First-principles data

La3As2Cl (Immm), (010) surface by r2SCAN => surface energy σ 0.62 J/m2
monoclinic Ba$_2$Zn$_2$ClF$_7$ (P2$_1$/m) by Boltzmann equation in r2SCAN => mean relative phonon linewidth at 300 K (BTE, r2SCAN) 10.00 %
monoclinic barium iridium oxide (Ba$_2$Ir$_3$O$_8$) (C2/m), gap: own, wavelength: 248, period: 100, width: 30, height: 150 by r2SCAN, with independent particles => real part of the film's complex refractive index at 248 nm 2.49, extinction coefficient k of the film at 248 nm 0.53
orthorhombic barium tungsten oxide (Ba$_2$WO$_5$) (Pnma), (001) surface by r2SCAN => surface energy σ 0.48 J/m2
tetragonal Mn-Fe compound Mn$_3$Fe (P4/mmm), (001) surface by r2SCAN => surface energy σ 1.99 J/m2
CuZn2InS4 (I-4) by an optimally tuned hybrid (PBE-based) => short-range HFX fraction α$_{SR}$ (tuned) 26.9 %, position variance ⟨r²⟩ − ⟨r⟩² of the tuning Wannier function 0.68 Å²
tetragonal calcium nickel silicide (CaNi$_2$Si$_2$) (I4/mmm) by r2SCAN => formation energy -0.65 eV per atom
monoclinic hafnium carbide (Hf$_6$C$_5$) (C2/m) by r2SCAN+rVV10 => formation energy -1.07 eV per atom
tetragonal lithium lanthanum tantalum oxide (Li$_2$LaTa$_2$O$_7$) (I4/mmm) by r2SCAN => atomic volume 12.0 Å³ per atom [lab value: volume = 12.25 Å³/atom (diffraction)]
double perovskite Ca$_2$ScSbO$_6$ by r2SCAN with the gap of HSE06, with independent particles => maximum principal long-wavelength index of refraction 1.90, Wemple–DiDomenico oscillator energy 10.6 eV
Y3GaSe2 (C2/m), temperature: 300, grain: 20 by r2SCAN (remark: without scattering by electrons; metallic, and in good metals electrons carry most of the heat; the lattice part leaves out scattering by electrons, so may be too high) => largest eigenvalue of κ$_{lat}$ (r2SCAN, phonon BTE, T = 300 K) 13.19 W/(m K), isotope-pure κ$_{ph}$ at T = 300 K, averaged over directions (BTE, r2SCAN) 12.50 W/(m K), a-axis lattice thermal conductivity at 300 K (r2SCAN, phonon BTE) 12.72 W/(m K), component of the lattice thermal conductivity tensor along b at 300 K (DFT-r2SCAN, BTE) 10.58 W/(m K), c-axis lattice thermal conductivity at 300 K from the Boltzmann transport equation with r2SCAN 12.94 W/(m K)
Cd2SnGeP4 (I-4) by AMSET without the carriers' screening of phonons (r2SCAN's bands fitted to HSE06's, with spin-orbit coupling) => μ$_p$ at 300 K from AMSET 251 cm2/V·s, peak thermoelectric power factor (PF) for holes calculated with AMSET at 300 K 17.4 μW/(cm K²), AMSET-predicted Seebeck coefficient α at n$_h$ = 10¹⁹ cm⁻³ and T = 300 K 243 uV/K, figure of merit zT at 300 K and optimal hole doping, using an assumed value of κ$_l$ 0.30, hole drift mobility along the second-best axis at T = 300 K from AMSET 195 cm2/V·s, Fröhlich scattering rate for holes in the pristine material at 300 K 15.1 per ps
monoclinic strontium gallium oxide (SrGa$_4$O$_7$) (C2/c), (100) surface by r2SCAN (remark: perhaps lowered by a distortion) => surface energy σ 1.06 J/m2
rhombohedral hafnium titanium carbide (Hf$_2$Ti$_2$C$_3$) (R$\bar{3}$m) by r2SCAN => computed bandgap energy 0.00 eV
cubic silver tetracyanoborate (AgBC$_4$N$_4$) (P$\bar{4}$3m) by AMSET (on r2SCAN's bands) => photodiode electron mobility μ$_n$ 0.8 cm2/V·s, photodiode hole mobility μ$_h$ 0.1 cm2/V·s
triclinic AGGS (AgGaGeS$_4$) (P1) by HSE06 => computed minimum direct band gap 2.65 eV [lab value: AgGaGeS4 (orthorhombic Fdd2): band gap = 2.84 eV (300 K)]
tetragonal Ba-In compound Ba$_9$In$_4$ (I4/m) by r2SCAN => second-largest principal plasma energy ħω_p as a fraction of the largest 1, integrated solar absorptance A$_{sol}$ of an optically flat surface 50 %, T$_{vis}$ (daylight, 10 nm thick film) 39 %, plasmonic quality factor −ε$_1$/ε$_2$ at 633 nm 0.10, reflectivity at 633 nm 47 %, reflectance contrast between polarisations at 633 nm 9 points
tetragonal lanthanum platinum oxide (La$_2$PtO$_4$) (I4/mmm), gap: HSE06 by an index that was given by hand (remark: with an index that was given by hand) => mask's best-focus shift between two pitches 14.9 nm, film thickness required to reach an optical density of 3 at 193 nm 177 nm, image contrast of the mask's dense lines 100 %, real part of the film's complex refractive index at 193 nm 2.20, extinction coefficient k of the film at 193 nm 0.59
trigonal AlSiSe$_3$ (P$\bar{3}$1m) by r2SCAN => r2SCAN electronic dielectric constant 6.91
double perovskite Sr$_2$ScSbO$_6$ (P2$_1$/c), (11$\bar{1}$) surface by r2SCAN => surface energy σ 1.33 J/m2
rhombohedral K-Pt-Ag compound K$_2$PtAg$_3$ (R$\bar{3}$m) by r2SCAN => net magnetic moment μ 0.00 μ_B/atom
Hg2GeSiAs4 (I-4) by PBEsol => crystallographic density D$_x$ 6.80 g/cc, energy relative to competing phases 45 meV atom⁻¹, N(E$_F$) 0.00 per eV per atom
DyPt2Si2 (P4/nmm, #129) by r2SCAN => crystallographic density D$_x$ 11.84 g/cc, energy relative to competing phases -62 meV atom⁻¹, N(E$_F$) 0.44 per eV per atom
orthorhombic strontium yttrium scandium telluride (SrYScTe$_4$) (Pnma) by r2SCAN => crystallographic density D$_x$ 5.28 g/cc, energy relative to competing phases 4 meV atom⁻¹, E$_{coh}$ 4.42 eV per atom
tetragonal beryllium diphosphide (BeP$_2$) (I4$_1$/amd) by HSE06 => computed minimum direct band gap 0.41 eV
2H-molybdenum diselenide (P6$_3$/mmc) by r2SCAN+rVV10 => atomic volume 20.6 Å³ per atom
orthorhombic scandium iron silicide (ScFe$_3$Si$_2$) (Pmmn), (103) surface by r2SCAN => E$_{vac}$ − E$_F$ 3.95 eV
Tl2VF5 (P4/mmm) by r2SCAN => net magnetic moment μ 0.00 μ_B/atom
tetragonal magnesium manganese telluride (Mg$_3$MnTe$_4$) (P$\bar{4}$m2) by r2SCAN (remark: without scattering by spins) => a-axis lattice thermal conductivity at 300 K (r2SCAN, phonon BTE) 12.26 W/(m K), component of the lattice thermal conductivity tensor along b at 300 K (DFT-r2SCAN, BTE) 12.26 W/(m K), c-axis lattice thermal conductivity at 300 K from the Boltzmann transport equation with r2SCAN 12.02 W/(m K), isotope-pure κ$_{ph}$ at T = 300 K, averaged over directions (BTE, r2SCAN) 12.59 W/(m K), largest eigenvalue of κ$_{lat}$ (r2SCAN, phonon BTE, T = 300 K) 12.26 W/(m K)
rhombohedral lead nickel fluoride (PbNiF$_6$) (R$\bar{3}$) by r2SCAN+U => atomic volume 13.4 Å³ per atom [lab value: volume = 13.71 Å³/atom (diffraction)]
Ba2Rh2Sn (Immm), (001) surface by r2SCAN+rVV10 => surface energy σ 0.61 J/m2
orthorhombic strontium aluminum silicide (Sr$_2$AlSi$_3$) (Imm2) by r2SCAN with the coupling to phonons => electronic heat capacity coefficient calculated with r2SCAN, after any correction for spin-orbit interaction 7.46 mJ/(mol K²)